Calculated properties

1. orthorhombic SrIn₂Se₄ in Cccm, orthorhombic: r2SCAN+rVV10 mass density 5.18 g/cc, E_compound − E_competing phases 9 meV per atom, energy of cohesion 3.78 eV atom⁻¹
2. trigonal RaRu₂O₆ in P3̄1m, trigonal: r²SCAN mass density 6.24 g/cc, E_compound − E_competing phases -37 meV per atom, energy of cohesion 5.09 eV atom⁻¹
3. YAgTe2 in P-421m: HSE06 calculated smallest direct gap 1.49 eV
4. monoclinic Ta₅Zn₁₈ in C2/m, monoclinic: r²SCAN ΔH_f -0.03 eV atom⁻¹
5. tetragonal GaCrWO₆ in P4̄2₁m, tetragonal: r2SCAN+U (remark: the magnetic order is undecided) magnetic moment 0.33 μB/atom
6. tetragonal Er₂SnSb₂ in P4/nmm, tetragonal: r²SCAN V/N 27.7 Å³ per atom
7. CsSrI3 in Cmcm: vdW-DF3-opt2 mass density 4.36 g/cc, E_compound − E_competing phases 2 meV per atom; vs experiment: CsSrI3 (Cmcm): density = 4.25 g/cm³ (single crystal, Eu-doped)
8. Bi2O3 in R-3c: rev-vdW-DF2 V/N 16.3 Å³ per atom; vs experiment: Bi2O3 (P-421c): volume = 16.91 Å³/atom (diffraction)